monoclinic HfO2 (P21/c), C on O's site next to C on O's site, charge 0, on the O site with 4 Hf at 2.14 to 2.25 Å and the O site with 3 Hf at 2.04 to 2.14 Å, atom: C with 1 C at 1.39 Å and 3 Hf at 2.16 to 2.39 Å, part of the defect by HSE06 ΔSCF on r2SCAN geometries (remark: such values missed their lab check) => C 1s core-level binding energy shift relative to interstitial C in charge state +4 -9.13 eV
Mg₃Pt (P6₃/mmc) by r2SCAN => a-axis lattice constant 4.588 angstrom, c-axis lattice parameter 8.301 angstrom [experimental value: a = 4.577, c = 8.322 Å (diffraction)]
WSi2 (I4/mmm), C11b structure, under a constant hydrostatic pressure of 4 GPa, in shear on (110) along [1-11], other stresses relaxed, stress and strain counted from the hydrostatic state by r2SCAN (remark: not checked against measurements) => theoretical strength in shear τ_th (first local maximum of the Cauchy stress) 32.3 GPa, engineering shear strain at peak shear stress 24.5 %
CH₃CH₂CH₃ adsorbate on the Si termination of HfSi(210) (axis convention b < c < a) by r2SCAN+rVV10//rev-vdW-DF2 (remark: the same calculation in rev-vdW-DF2 missed its lab check on binding energies) => G_ads (harmonic), 10 Pa, 200 °C 0.57 eV, G_ads (harmonic), 10 Pa, 300 °C 0.80 eV, G_ads (harmonic), 10 Pa, 400 °C 1.02 eV
Sr₃Al₂Si₂ (Immm), crystal structure from r²SCAN, cell edges a, b, c in order of increasing length by HSE06 + Boltzmann transport with a constant mean free path (remark: not checked against measurements) => three-axis average of the transverse orbital MR at a field-mean free path product of 100 T nm 0.56 %, three-axis average of the transverse orbital MR at a field-mean free path product of 1000 T nm 30 %, orbital LMR at B × MFP = 100 T nm (mean of three axes) 0.20 %, orbital LMR at B × MFP = 1000 T nm (mean of three axes) 8.7 %
hexagonal wurtzite Al₀.₆₇Sc₀.₃₃N with a cation-site Be fraction of 4.17% and an anion-site O fraction of 4.17%, relaxed lattice parameters and positions (zero stress), one Al₃₀Sc₁₆Be₂N₄₆O₂ SQS, no configurational averaging by HSE06 (remark: not checked against measurements) => unit-cell parameter a 3.264 angstrom, c-axis lattice parameter 4.965 angstrom
titanium disilicide (TiSi₂) (Fddd), vacancy on the titanium sublattice (VTi), cell axes in order of increasing length a, b, c by PBEsol + defect scattering theory (remark: not checked against measurements) => isotropic average of the dilute-limit defect resistivity per at.% 34.2 μΩ cm per at.%
shorted capacitor of monoclinic (P21/c) ZrO2 (001) between Ti-ended TiN(111) electrodes, 8 cation planes thick, clamped to the polar phase's lattice, twofold axis a along the polar phase's long axis, rock-salt TiN strained to fit the film, abrupt single-domain model, at the wider of its two interfaces by r2SCAN+rVV10 (remark: not checked against measurements; the film reconstructed here) => distance along the interface normal from the film's last cations to the 1st electrode layer 2.67 angstrom, rumpling of the electrode's first atomic plane 0.16 angstrom, Q_Bader/A of the electrode's nearer half 5.93 e/nm², avg. Bader charge, outermost film O -1.42 e, maximum O–cation rumpling at the film's termination (positive for O outward) 1.49 angstrom
Cl-atom loss on electron ionization of gaseous AsOCl₃ (products: AsOCl₂⁺ + Cl + 2 e⁻) by CCSD(T)//ωB97X-D3(BJ) (remark: not checked against measurements) => thermochemical threshold E_th(0 K) 12.35 eV
amorphous phase of In-Ga-Zn-O with 5:1:6 cation stoichiometry, O atom (bonded to 1 In, 1 Ga and 2 Zn at 1.85 to 2.33 Å), defect-free, melt-quenched sample 3 by LAK on r2SCAN geometries (remark: such values missed their lab check; a learned potential made the glass) => ¹⁷O quadrupolar coupling constant C_Q -2.09 MHz
fcc Cu Σ17[001](530) symmetric tilt GB by r2SCAN (remark: this method missed its lab check) => grain boundary energy (γ_gb) 0.918 J m⁻², area-normalised excess volume 0.29 angstrom
SiH-NH + HF/H₃O⁺ reaction (aq, Si–N cleavage, corner site of the Si₄(NH)₆ cage model of silicon nitride, other corners bearing H), 1 M pre-complexed etchant, +3 explicit H2O, associative route by ωB97M-V/SMD//B3LYP-D4 (remark: this method missed its lab check; in ωB97M-V/SMD it lies below a neighboring minimum, so is no barrier from that side) => G(TS1) − ΣG(isolated reactants) at 25 °C (Si–F bond formation and 3 H transfers) -23.4 kJ/mol, free energy of the second transition state (Si–N bond breaking) relative to the isolated reactants at 25 °C -92.5 kJ/mol
octafluorocyclobutane adsorbed on bare anatase TiO2(101), coverage 0.86 per nm², intact by r2SCAN+rVV10 => surface preparation energy (distortion to the adsorption geometry) 0.01 eV, adsorbate preparation energy 0.02 eV, interaction energy of the deformed adsorbate and surface -0.54 eV, nonlocal dispersion contribution to the adsorption energy -0.29 eV
one zirconium atom on an unsupported 1H-WS₂ monolayer with a pair of sulfur vacancies stacked directly above one another in the two faces, at the saddle point for penetration through the sheet by r2SCAN+rVV10 => E_def of the sheet 6.42 eV
the reaction CH2CCHCCH* → CHCCHCCH* + H* on Al-terminated RuAl(100) by harmonic transition-state theory on r2SCAN+rVV10//rev-vdW-DF2 (remark: the same calculation in rev-vdW-DF2 missed its lab check on barriers) => decadic logarithm of the forward rate coefficient in s⁻¹ at 200 °C 1.5, decadic logarithm of the forward rate coefficient in s⁻¹ at 300 °C 3.5, decadic logarithm of the forward rate coefficient in s⁻¹ at 400 °C 4.9, log10 of the reverse rate coefficient in s⁻¹ per surface site at 300 °C, for unit coverages of the reacting species 5.2, log10 of the reactive sticking probability at 300 °C 0.0
zinc-blende boron monophosphide (F4̄3m), oxygen substituting for phosphorus (OP), defect charge of +1 by HSE06 => on-site force constant of O along the softest direction 9.6 eV/Å², on-site force constant of O along the intermediate principal axis 14.9 eV/Å², on-site spring constant k_max of oxygen in the direction of greatest stiffness 14.9 eV/Å²
amorphous phase of In-Ga-Zn-O with 4:2:3 cation stoichiometry, O atom (neighbours Zn at 1.87 Å (which has 4 O), In at 2.06 Å (5 O), In at 2.08 Å (6 O)), quenched sample no. 2, free of defects, convolved with a 1 eV broadening function, energies calibrated on the observed peak of ZnO by LAK with a full core hole on r2SCAN geometries (remark: such values missed their lab check; a learned potential made the glass) => photon energy at which the O K-edge absorption cross section first reaches 0.25 Mb 531.18 eV, O K-edge XAS centroid (528–548 eV) 538.46 eV, E_peak (O K-edge XAS, peak 1 of 3) 533.6 eV, energy position of oxygen K-edge XANES peak 2 of 3 537.4 eV, photon energy at the 3rd of 3 O K-edge absorption maxima 544.5 eV
Al(CH3)2Cp adsorbed on Al-terminated θ-CuAl2(001) by r2SCAN+rVV10//rev-vdW-DF2 (remark: the same calculation in rev-vdW-DF2 missed its lab check) => formation energy (against Al(CH3)2Cp(g)) -1.21 eV, E_f [reference phases: Al(s), CH₄(g), H₂(g)] 6.67 eV
beta-trisilicon tetranitride (P6₃/m), hydrogen-carbon pair (Hᵢ–C_Si), charge +1, C1 symmetry, local vibrational mode: the 5th highest of 5, mostly of atoms other than the defect's H and C, in a phonon gap by r2SCAN (remark: its lab check passed, but had no case like this) => H→D isotope shift of the defect's harmonic vibrational frequency -14.3 cm^-1, ratio of harmonic wavenumbers before and after replacing the H atom in the defect with deuterium 1.019
Al₇BN₈ (Cm), tin substituting for aluminum (SnAl), ordered alloy, Wyckoff position 4b coordinated by 4 N atoms at 1.90 Å on average, using elemental reservoirs by rev-vdW-DF2 with HSE06 band edges (remark: not checked against measurements) => formation energy with the Fermi level at midgap 4.08 eV, favored charge state for the Fermi level at the gap center 1 e
interstitial H atom near the interface of Al₀.₂₅Ga₀.₇₅N strained in-plane to GaN(0001), 2.5 Å into the Al0.25Ga0.75N from interface 1, the Ga face, (0001), of GaN against Al0.25Ga0.75N, bonded to 1 N at charge +1, bonded to 3 Ga at charge -1 by HISS (remark: one site in one model; a metastable level in HSE06; the same calculation in HSE06 missed its lab check) => Fermi level position above the GaN VBM where the stable charge state changes between 0 and -1 2.33 eV
Cu diffusion along the (21-31) twin boundary in hcp Ru by PBEsol (remark: the same calculation in r2SCAN missed its lab check) => E_seg relative to the most stable bulk Ru site (negative = bound) -0.74 eV
nitrogen incorporated in place of oxygen in an amorphous InGaZnO₄ network quenched at 270 kelvin per picosecond, O site, originally CN = 4 with r(Zn–O) = 1.87, 1.98 Å and r(In–O) = 2.08, 2.22 Å by HSE06 (relaxed in HSE06) (remark: a learned potential made the glass; not checked against measurements, and a related check on crystals missed; one site in one model; includes a lasting rearrangement of the glass) => effective electron correlation energy (U) -0.61 eV
AlH₂Cl/Mo(110) adsorption system by RPBE//rev-vdW-DF2 (remark: the same calculation in rev-vdW-DF2 missed its lab check on binding energies; some starts fell apart, so it may be short-lived) => G_ads (harmonic), 10 Pa, 200 °C -1.33 eV, G_ads (harmonic), 10 Pa, 300 °C -1.08 eV, G_ads (harmonic), 10 Pa, 400 °C -0.84 eV
(101) surface of α-cristobalite SiO₂ with a single-silanol density of 4.9 nm⁻², C atom (in C8H13HfO; bonded to 3 H and O) of the adsorbed product of the step O-H* + Hf(MeCp)2Me(OMe) → O-Hf(MeCp)Me(OMe)* + MeCpH, θ = 0.61 nm⁻² by r2SCAN ΔSCF on r2SCAN+rVV10 geometries (remark: not checked against measurements; the product may have lower forms) => core-level C 1s binding-energy shift (relative to C bonded to 3 H and O in gaseous Hf(MeCp)2Me(OMe)) 0.18 eV, initial-state part of the C 1s shift (relative to C bonded to 3 H and O in gaseous Hf(MeCp)2Me(OMe)) 0.71 eV, final-state (screening) part of the C 1s shift (relative to C bonded to 3 H and O in gaseous Hf(MeCp)2Me(OMe)) -0.53 eV
rock-salt YTe (Fm-3m), r2SCAN structure by HSE06 + Boltzmann transport with a constant mean free path (remark: the same calculation in r2SCAN missed its lab check; without dispersion, so weakly bound layers or chains may lie too far apart; the lattice has imaginary phonons at 295 K in one or more functionals) => low-field ordinary Hall constant at 295 K (positive if hole-like) -2.92 ×10⁻¹⁰ m³/C
the aqueous cleavage of the Si-H bond of SiH(SiH3)2-H (a cluster model of silicon) by F⁻, 4 further explicit waters, etchant at 1 mol/L, associative path by B3LYP-D4/C-PCM (remark: this method missed its lab check) => free energy difference at 25 °C between the two points that fix the ωB97M-V barrier (upper minus lower) 121.9 kJ/mol
gaseous TaCl4(dmp), name: tetrachloro(3-dimethylaminopropyl)tantalum by ωB97X-D3(BJ) => θ(C–Ta–N) 75 degrees, θ_min(Cl–Ta–Cl) 90 degrees, maximum Cl-Ta-Cl angle 173 degrees, smallest ∠(Cl–Ta–N) 80 degrees, ∠(Cl–Ta–N)_max 172 degrees
gaseous ZnMe2(NMe3) by PBE0-D3(BJ) => molecular dipole 3.21 D, HOMO level -6.51 eV, calculated H-L gap 6.13 eV, ZPE correction to the electronic energy 506.4 kJ/mol, S°(298 K) 451 J/(mol K), harmonic vibrational frequency of the most intense IR band 2986 cm^-1
an extra Ni atom in hydrogenated amorphous silicon nitride (SiN:H) with 20% H, Fermi level at mid-gap by HSE06 on r2SCAN geometries (remark: not checked against measurements; the glass is a bond-switching model) => energetically favoured charge state 1 e
molybdenite (molybdenum(IV) sulfide) (P6₃/mmc), lithium substituting for molybdenum (LiMo), atoms exchanged with reservoirs of the pure elements by HSE06 (remark: a lower state may be missing; a hybrid suits this metal reservoir poorly; not checked against measurements) => formation energy at the VBM for charge state -2 6.11 eV
CHOH adsorbed on Ir(111) precovered with 7.8 CH per nm², 1.03 nm² cell by rev-vdW-DF2 (remark: this method missed its lab check on clean surfaces) => formation energy relative to CH₄(g), H₂O(g) and H₂(g) 1.28 eV, E_ads − E_ads(clean surface), positive if weaker 0.35 eV